First-principles data

r²SCAN run on monoclinic V6C5 in #12 finished: square root of the Fermi-surface average of v_F² = 2.54 10⁵ m/s
r2SCAN+rVV10 run on tetragonal BiRb3Br6 in #84 finished: average volume per atom = 35.4 Å³ per atom
r²SCAN run on tetragonal BeNbAs in #129 finished: magnetization M = 0.00 μ_B/atom
r2SCAN, averaged at 300 K run on monoclinic GaCa2SbO6 in #14 finished: average hole effective mass = 2.85 m₀
GGA-PBEsol run on TiMoH4 in R-3m finished: line resistivity at 8 nm linewidth and 300 K (square cross-section) = 26.0 μΩ-cm, density × phonon-limited electrical resistivity at 300 K = 130.4 μΩ cm g/cm³
r²SCAN run on tetragonal Li6Si2O7 in #113 finished: ε_inf = 2.56, lowest optic-mode frequency ω_opt,min = 132 1/cm, max. Gamma-point phonon frequency (incl. LO/TO splitting) = 1073 1/cm, Pekar factor 1/ε_∞ − 1/ε_0 = 0.259
r2SCAN+rVV10 run on triclinic TiS3C2N2 in #1 (remark: without LO-TO splitting) finished: ω_max(Γ) = 2098 1/cm
BEEF-vdW run on hexagonal ordered Cs0.5Li1.5Bi in #194 finished: calculated E_g = 0.00 eV
r2SCAN+rVV10 run on orthorhombic Zn3Rb2Te4 in #21 finished: lowest zone-center optical phonon frequency = 52 1/cm, max. Gamma-point phonon frequency (incl. LO/TO splitting) = 202 1/cm
r²SCAN run on monoclinic ZrSmF7 in #14 finished: ρ_calc = 4.37 g/cm³, ΔE vs. competing phases = 21 meV/atom
r2SCAN, of the electrons alone, at long wavelengths run on tetragonal La2O2Se in #139 finished: index of refraction (n) = 2.355, birefringence = 0.130
G0W0@r2SCAN run on rhombohedral Mo2In3Li3O12 in #146, start: r²SCAN finished: smallest vertical quasi-particle gap at the G₀W₀ level with an r²SCAN reference = 3.89 eV, smallest vertical gap minus band gap by single-shot GW on r2SCAN orbitals = 0.14 eV
a learned potential, Reuss's bound at 300 K, on a structure that the potential relaxed and DFT didn't run on monoclinic Zn3Mg2Si4As9 in #5 finished: Reuss-averaged bulk modulus B_R at 300 K (ML potential) = 68.7 GPa
r2SCAN+rVV10 run on cubic K3HTe in #221 finished: ρ_calc = 2.76 g/cm³, ΔE vs. competing phases = -37 meV/atom, cohesion energy = 2.41 eV atom⁻¹
strained cells' stresses (r2SCAN+rVV10) run on rhombohedral CsICl2 in #166, temperature: 300, bands: hse06, carriers: holes, doping: 19 finished: AMSET input longitudinal modulus = 28 GPa
r²SCAN run on Pt2OsS6 in C2/m (remark: the magnetic order is undecided) finished: largest atomic magnetic moment = 0.09 μB, μ_0M = 0.03 T, Fermi-level spin polarization magnitude = 21 %, energy of the lowest non-ferromagnetic order relative to the ferromagnetic state = 2 meV per magnetic atom
r2SCAN+D4 run on monoclinic Zr2ScO5Br in #14 finished: lowest zone-center optical phonon frequency = 40 1/cm, max. Gamma-point phonon frequency (incl. LO/TO splitting) = 819 1/cm, lowest principal static relative permittivity = 9.41
r²SCAN run on monoclinic RbKI2O6 in #6 finished: formation energy from the elements = -0.99 eV atom⁻¹
r2SCAN+rVV10 run on wurtzite Ge0.5Si0.5 in #186 finished: electron DOS mass = 1.53 m₀, minimum directional electron effective mass = 0.22 m₀, heaviest principal electron mass = 0.53 m₀, splitting between the lowest and next conduction bands at the conduction band minimum = 1.72 eV, m*_DOS,h = 0.57 m₀, hole effective mass in the lightest direction = 0.31 m₀
HSE run on ferroelectric LiNbO3 in R3c finished: calculated direct band gap = 5.16 eV, ρ_calc = 4.66 g/cm³, ΔE vs. competing phases = -27 meV/atom; vs expt.: smallest direct gap = 4.0 eV (single crystal, 298 K, direct transition), density = 4.7 g/cm³ (single crystal, Li-deficient)
Boltzmann equation in PET-MAD, on a structure that the potential relaxed and DFT didn't run on orthorhombic CuKO2 in #63, temperature: 300 finished: average κ_L at 300 K (MLIP, BTE) = 3.97 W m⁻¹ K⁻¹, BTE-calculated κ_latt in the direction of easiest heat flow at 300 K (ML interatomic potential) = 9.20 W m⁻¹ K⁻¹, lowest principal lattice thermal conductivity (LTC) at 300 K from a phonon BTE calculation with a machine learning potential (MLP) = 1.04 W m⁻¹ K⁻¹, max/min LTC anisotropy at 300 K (MLIP-BTE) = 8.87, average isotopically pure lattice thermal conductivity at 300 K (BTE, machine-learning potential) = 4.03 W m⁻¹ K⁻¹, average phonon linewidth as a percentage of frequency at 300 K from a BTE calculation with a machine learning potential (MLP) = 4.7 %
r2SCAN+rVV10 run on hexagonal VSnS2 in #187 finished: ρ_calc = 5.05 g/cm³, ΔE vs. competing phases = 77 meV/atom, cohesion energy = 4.51 eV atom⁻¹, total density of states (TDOS) at E_F = 0.30 per eV per atom
r2SCAN+rVV10 run on MgIn2Te4 in P-42m finished: electron DOS mass = 0.17 m₀, minimum directional electron effective mass = 0.16 m₀, heaviest principal electron mass = 0.21 m₀, splitting between the lowest and next conduction bands at the conduction band minimum = 0.16 eV, m*_DOS,h = 2.07 m₀, hole effective mass in the lightest direction = 0.73 m₀
r²SCAN run on scheelite-type LuVO4 in I41/a finished: average volume per atom = 11.3 Å³ per atom; vs expt.: LuVO4 (I41/amd): volume = 12.80 Å³/atom (298 K, diffraction)